Calculated properties

At the MACE-MPA-0 (machine-learned potential) level, CoNiF₂Cl₂ [Cmmm] shows an incompressibility of 57 GPa.

At the GGA-PBE level, HfZrO4 [Cmmm] (remark: doubtful: it includes the strain energy of another functional's geometry) shows an energy difference ΔE with respect to the I41/a phase of -9.55 meV atom⁻¹.

At the GGA-PBEsol level, Ge₅C₃ [Cm] shows a volume of 14 A^3/atom.

In the lab, unstrained Na2SrV4O12 (P4/nbm) shows a volume of 14.77 Å³/atom (diffraction). At the MACE-MPA-0 (machine-learned potential) level, Na2SrV4O12 [P4/nbm] (+1.5% uniaxial strain along [110]) shows a volume of 16 A^3/atom.

According to GGA-PBE, Al₂YLaO₆ [Imm2] has a lattice parameter a of 5.343 Å, a cell parameter along the b axis of 7.555 Å, a unit-cell parameter c of 5.360 Å, a crystallographic density D_x of 5.799 g/cc and an average nearest-neighbor distance ⟨d_NN⟩ of 1.999 Å.

At the PBE+D3 level, cuprite-type Ag₂O shows a lowest zone-center optical phonon frequency (negative if imaginary) of 35.42 1/cm.

When CdTe (F-43m) is measured, the band gap is 1.49 eV (300 K). According to GGA-PBEsol, CdTe has a calculated electronic band gap of 0.6 eV.

According to GGA-PBE, Mn₂PCl [P3m1] (remark: not the ground state) has a calculated electronic band gap of 0.0 eV.

At the rigid-ion Morse (force field) level, ordered MgSn₀.₅Ge₀.₅O₃ [R3] shows an elastic stiffness coefficient c44 of 107.8 GPa.

According to SevenNet-l3i5 (machine-learned potential), Pb2ZrHfO6 [Pmm2] (remark: without LO-TO splitting) has a highest-frequency Γ mode without LO–TO splitting of 690 1/cm.

At the r²SCAN level, MoSn2 [P6422] (remark: doubtful: it includes the strain energy of another functional's geometry) shows a formation energy of 0.2 eV per atom.

According to GGA-PBEsol, ordered Ga₀.₅Al₀.₅As [P3m1] has an incompressibility of 71 GPa.

According to LDA, AlTlRb₆O₆ [Cm] (remark: doubtful) has a hole effective mass (harmonic mean over directions) of 6.223 m_e.

At the GGA-PBEsol level, Mo₅ZrN₆ [C2/m] (+3% equibiaxial strain in (010)) shows a lattice parameter a of 15.31 Å, a cell parameter along the b axis of 2.820 Å, a unit-cell parameter c of 5.862 Å, a crystallographic density D_x of 8.593 g/cc, an average nearest-neighbor distance ⟨d_NN⟩ of 2.175 Å and a minimum first-shell distance around Zr of 2.273 Å.

At the TPSS level, ordered AgTa₀.₅Nb₀.₅O₃ [R3] (+3.6% equibiaxial strain in (0001)) shows a m_e* of 0.82 m_e.

At the GGA-PBEsol level, ordered WGe₀.₅Si₁.₅ [C2/m] (+0.5% uniaxial strain parallel to [100]) shows a d_max from W to its first coordination shell of 2.671 Å and an average strain perpendicular to the loading direction of -0.084 %.

According to PET-OMAD-S (machine-learned potential), Mg3Hg [Pm-3m] has an incompressibility of 52 GPa.

According to Stillinger-Weber (force field), ordered ZnS₀.₈Te₀.₂ [R3m] has a Hill-averaged shear modulus G_H of 34.93 GPa, a VRH-averaged elastic modulus E of 94.45 GPa, an elastic stiffness coefficient c11 of 185.9 GPa, an elastic stiffness coefficient c12 of 93.67 GPa, an elastic stiffness coefficient c13 of 72.27 GPa and an elastic stiffness coefficient c33 of 130.9 GPa.

According to MACE-MPA-0 (machine-learned potential), BiCd₂AsTe₆ [P31m] (remark: without LO-TO splitting) has a highest-frequency Γ mode without LO–TO splitting of 189 1/cm.

According to GGA-PBE, VMgSrO₄ [I4mm] (external pressure of 15 GPa) has a lattice parameter a of 3.657 Å, a unit-cell parameter c of 11.68 Å, a crystallographic density D_x of 4.826 g/cc, an average nearest-neighbor distance ⟨d_NN⟩ of 1.932 Å, a minimum first-shell distance around O of 1.828 Å and a d_max from O to its first coordination shell of 1.991 Å.

According to GGA-PBEsol, TiK₂F₆ [P3̄m1] (shear strain of +1.5% between the [112̄0] and [11̄00] directions) (remark: doubtful) has a m_e* of 9.18 m_e.

At the GGA-PBE level, Ti₂PbSrO₆ [I4mm] (uniaxial [100] strain of +1.5%, laterally clamped) shows an energy difference ΔE with respect to the unstrained lattice of 2.172 meV atom⁻¹ and a uniaxial tensile stress (negative in compression) of 3.658 GPa.

According to GGA-PBE, ZrTaMo2Si4 [Pmm2] has a volume of 16 A^3/atom.

When Nb (Im-3m) is measured, the volume is 18.07 Å³/atom (diffraction). According to GFN1-xTB (tight binding), ω-Nb [P6/mmm] has a volume of 20 A^3/atom.

According to GGA-PBEsol, ordered In₁.₅Ga₀.₅O₃ [R32] has a volume of 12 A^3/atom.

According to GGA-PBE, ordered Mg₀.₅Cd₀.₂₅Zn₀.₂₅O [P3m1] has a m_e* of 0.24 m_e.

Measurements on Ti (P63/mmc) find a volume of 17.64 Å³/atom (diffraction). At the GGA-PBEsol level, Ti [P6/mmm] shows a volume of 16 A^3/atom.

According to GGA-PBEsol, HgMg₅ [P2/m] has a volume of 22 A^3/atom.

According to GGA-PBE, wurtzite BeS [P63mc] has a Hill-averaged shear modulus G_H of 64.62 GPa, a VRH-averaged elastic modulus E of 157.4 GPa, an elastic stiffness coefficient c11 of 185.6 GPa, an elastic stiffness coefficient c12 of 53.80 GPa and an elastic stiffness coefficient c13 of 36.47 GPa.

At the LDA level, In3GaAl2Sb6 [Cm] (+2.4% uniaxial strain along [100]) shows an energy difference ΔE with respect to the unstrained lattice of 4.379 meV atom⁻¹ and a uniaxial tensile stress (negative in compression) of 1.817 GPa.

According to GGA-PBE, Zn₂CuTe₃ [P3m1] (external pressure of 2 GPa) has a lattice parameter a of 4.240 Å, a unit-cell parameter c of 10.42 Å, a crystallographic density D_x of 5.907 g/cc, an average nearest-neighbor distance ⟨d_NN⟩ of 2.590 Å and an average Cu-site bond length (4 nearest neighbors) of 2.562 Å.

At the PET-OMAD-S (machine-learned potential) level, In₃La [Pm3̄m] shows a Hill-averaged shear modulus G_H of 27.34 GPa, a VRH-averaged elastic modulus E of 70.91 GPa, an elastic stiffness coefficient c11 of 89.31 GPa, an elastic stiffness coefficient c12 of 42.51 GPa, an elastic stiffness coefficient c44 of 30.34 GPa and a polycrystalline Poisson's ratio ν (Hill average) of 0.297.